DFT results

formula; symmetry; experimental value; functional; result
Ti3SiRu4; Im-3m; -; DFT-PBEsol; "mass per unit volume 8.813 g/cm3; avg. NN distance rNN 2.602 Å; a-axis length 6.010 Å; mean separation ⟨d⟩ between titanium and its 8 closest neighbors 2.602 Å; mean separation ⟨d⟩ between silicon and its 8 closest neighbors 2.602 Å"
AlPS4; I-4; -; DFT-PBEsol; "mass per unit volume 2.343 g/cm3; avg. NN distance rNN 2.097 Å; a-axis length 5.536 Å; c lattice constant 8.614 Å; d_avg (S site to first-shell neighbours) 2.060 Å"
WNbCSi; P3m1; -; DFT-PBEsol; "mass per unit volume 10.12 g/cm3; avg. NN distance rNN 2.299 Å; a-axis length 2.972 Å; c lattice constant 6.795 Å; average Nb-site bond length (3 nearest neighbors) 2.263 Å"
B2 HfRu; Pm-3m; a = 3.225 Å (diffraction); DFT-PBEsol; "mass per unit volume 14.05 g/cm3; avg. NN distance rNN 2.779 Å; a-axis length 3.209 Å; average Hf-site bond length (8 nearest neighbors) 2.779 Å"
TaHfC2; P4/mmm; Ta0.5Hf0.5C (alloy, rock salt, Fm-3m): density = 13.6 g/cm³ (X-ray diffraction); DFT-PBEsol; "mass per unit volume 13.84 g/cm3; avg. NN distance rNN 2.254 Å; a-axis length 3.195 Å; c lattice constant 4.509 Å; average Hf-site bond length (6 nearest neighbors) 2.258 Å"
AgAu; P4/mmm; -; DFT-PBEsol; "mass per unit volume 15.12 g/cm3; avg. NN distance rNN 2.850 Å; mean separation ⟨d⟩ between gold and its 12 closest neighbors 2.872 Å; mean separation ⟨d⟩ between silver and its 12 closest neighbors 2.872 Å"
K3Li; Fm-3m; -; DFT-PBEsol; mass per unit volume 0.925 g/cm3
Mg2NiAgSb2; P-4m2; -; DFT-PBEsol; "mass per unit volume 6.276 g/cm3; avg. NN distance rNN 2.649 Å; mean separation ⟨d⟩ between nickel and its 8 closest neighbors 2.632 Å; mean separation ⟨d⟩ between silver and its 8 closest neighbors 2.776 Å"
MgZnSe2; Cm; -; DFT-PBEsol; "mass per unit volume 4.239 g/cm3; avg. NN distance rNN 2.476 Å; a-axis length 15.10 Å; b-axis length 4.086 Å; c lattice constant 7.109 Å; ∠(a, c) of the conventional cell 117.8 °"
antiperovskite Ni3CdC; -; a = 3.844 Å (cubic anti-perovskite); DFT-PBEsol; "mass per unit volume 9.048 g/cm3; avg. NN distance rNN 2.061 Å; a-axis length 3.806 Å; average C-site bond length (6 nearest neighbors) 1.903 Å"
CsSnAs; P6_3mc; -; DFT-PBEsol; "mass per unit volume 5.174 g/cm3; avg. NN distance rNN 2.994 Å; a-axis length 4.205 Å; c lattice constant 13.69 Å; average Cs-site bond length (6 nearest neighbors) 3.693 Å"
LaAlGe; P4/nmm; -; DFT-r2SCAN; "mass per unit volume 5.734 g/cm3; avg. NN distance rNN 2.846 Å; a-axis length 4.299 Å; c lattice constant 7.475 Å; average La-site bond length (13 nearest neighbors) 3.450 Å"